First-principles data

formula; space group; system; method; remark; result; measured
VGeSi; Fdd2; -; SevenNet-l3i5 (machine-learned potential); -; average volume per atom 14 Å³/atom; -
Pb₃Ge₂S₅; R3̄m; -; DFT (PBEsol); -; "theoretical density 6.729 g cm⁻³; mean distance to the closest neighbouring atom 2.800 Å; lattice constant a 3.997 Å; length of lattice vector c 49.60 Å; average distance from the S site to its 6 nearest neighbors 2.843 Å"; -
Pd2GeSi; Pmc21; +2.25% shear strain between [001] and [010]; DFT (PBE); -; "N(E) within ~0.2 eV of EF 0.256 states/eV per atom; E_strained − E_unstrained 2.099 meV/atom; shearing stress 1.860 GPa"; -
Ge₂SbGaSe₅; P3m1; -; r2SCAN+rVV10; doubtful: the gap is so narrow that the bands may be crossed or inverted; calculated E_gap 0.0 eV; -
ScOCl; P4/nmm; -; r2SCAN meta-GGA; -; "lowest q = 0 optical phonon frequency ν_opt (minus sign if imaginary) 47.11 1/cm; orientationally averaged electronic relative permittivity εr,∞ 3.917; direction-averaged n(0) 1.979; linear birefringence (e-ray index minus o-ray index) -0.268"; -
barium silicide (Ba₂Si); Fm3̄m; -; r2SCAN meta-GGA; -; average volume per atom 43 Å³/atom; -
MnZnSSe; Cm; -; DFT-LDA; doubtful: it includes the strain energy of another functional's geometry; ΔEf -0.6 eV/atom; -
aluminum arsenide (AlAs); -; -2.4% uniaxial strain along [001]; SCAN; -; average volume per atom 23 Å³/atom; unstrained AlAs (F-43m): volume = 22.67 Å³/atom (diffraction)
GaInSb2Te6; -; sheet; DFT (PBEsol); -; "mean distance to the closest neighbouring atom 2.861 Å; vertical distance between the top and bottom atoms 7.179 Å; lattice constant a 4.139 Å; unit-cell parameter b 7.316 Å; average distance from the Ga site to its 6 nearest neighbors 2.935 Å"; -
lead cadmium iodide (PbCdI₄); P3m1; -; optB88-vdW+U; -; calculated Eg (direct) 2.142 eV; -
HfNbCN; R3m; +4.5% biaxial strain in the (0001) plane, other dimensions held; DFT (PBEsol); -; "N(E) within ~0.2 eV of EF 0.372 states/eV per atom; avg. Fermi velocity vF 6.176 10⁵ m/s; E_strained − E_unstrained 89.17 meV/atom; mean in-plane normal stress in the tension-positive convention 25.78 GPa"; -
KSrCO₃F; P6̄m2; -2% biaxial strain in the (0001) plane; PET-OMat-S+D3(BJ) (machine-learned potential); -; "E_strained − E_unstrained 5.221 meV/atom; mean in-plane normal stress in the tension-positive convention -2.710 GPa"; -
scandium bismuth aluminum oxide (Sc₂BiAlO₆); P6̄m2; -; HSE06 hybrid DFT; -; calculated E_gap 2.9 eV; -
GeS; -; 2D sheet, on the lattice of GeSe; DFT (PBE); -; ionisation energy 5.2 eV; -
Ga₂NP; P3m1; -1% biaxial strain in the (0001) plane; PET-OMAD-S (machine-learned potential); -; average volume per atom 15 Å³/atom; -
lanthanum aluminum oxide (LaAlO₃); P3m1; -; DFT (PBEsol); -; average volume per atom 12 Å³/atom; LaAlO3 (Pm-3m): volume = 11.11 Å³/atom (diffraction)
BiSb3S3Te3; R3m; -2% uniaxial strain along [100]; PBE+D3(BJ); -; "lattice constant a 4.061 Å; length of lattice vector c 57.33 Å; theoretical density 6.325 g cm⁻³; mean distance to the closest neighbouring atom 2.828 Å; shortest Bi nearest-neighbour distance 2.733 Å; maximum distance from Bi to its first-shell neighbors 2.745 Å"; -
cubic Laves phase LaAl2; Fd-3m; at 1.5 GPa; PBEsol+D3(BJ)+SOC; -; N(E) within ~0.2 eV of EF 0.614 states/eV per atom; -
NbSiC₂; P3m1; -; r2SCAN meta-GGA; -; "N(E) within ~0.2 eV of EF 0.572 states/eV per atom; avg. Fermi velocity vF 3.032 10⁵ m/s"; -
Pd; Fm-3m; -; DFT (PBE); -; average volume per atom 15 Å³/atom; volume = 14.71 Å³/atom (diffraction)
AuC12; -; sheet; DFT (PBE); -; calculated E_gap 0.0 eV; -
MgZnSSe; P3m1; +1% biaxial strain in the (0001) plane; DFT (PBE); -; average volume per atom 24 Å³/atom; -
rock-salt VC; Fm-3m; -1% biaxial strain in the (001) plane; PET-OMat-S (machine-learned potential); -; average volume per atom 9 Å³/atom; unstrained VC (Fm-3m): volume = 9.14 Å³/atom (diffraction)
Cu3Au-type Pt₃Pb; -; -; revPBE; -; "N(E) within ~0.2 eV of EF 0.310 states/eV per atom; avg. Fermi velocity vF 2.901 10⁵ m/s"; -
Pd2IrPtGe4; Pm; -; MACE-MPA-0 (machine-learned potential); without LO-TO splitting; highest optical phonon frequency at Γ 222 1/cm; -
hafnium tungsten vanadium carbide (HfWVC₃); P3m1; -; PET-OMat-S (machine-learned potential); -; lowest q = 0 optical phonon frequency ν_opt (minus sign if imaginary) 94.13 1/cm; -
hafnium molybdenum nitride (HfMo₃N₄); P2/m; -; SevenNet-0 (machine-learned potential); -; average volume per atom 10 Å³/atom; -
Cs2TeSe2; Cmc21; +1.6% uniaxial strain along [010], other dimensions held; DFT-LDA; -; effective mass of electrons 0.55 mₑ; -
indium gallium aluminum arsenide (InGa₂AlAs₄); P4̄m2; -3.6% uniaxial strain along [100]; GFN1-xTB (tight binding); -; "E_strained − E_unstrained 6.820 meV/atom; uniaxial stress (tension positive) -2.652 GPa"; -
cobalt platinum nickel germanide (CoPt₂NiGe₄); Pm; -; PET-OMat-S (machine-learned potential); -; B0 138 GPa; -
VNbCN; P6̄m2; -; DFT (PBEsol); -; average volume per atom 11 Å³/atom; -
lanthanum lutetium sulfide (LaLuS₃); P2₁/m; -; MACE-MPA-0+D3(BJ) (machine-learned potential); -; "Voigt–Reuss–Hill shear modulus 25.04 GPa; Hill Young's modulus EH 65.30 GPa; ν_VRH 0.304; longitudinal acoustic velocity (polycrystalline average) 4.010 km/s; isotropic aggregate VS 2.129 km/s; Debye temperature derived from elastic moduli 243.4 K"; -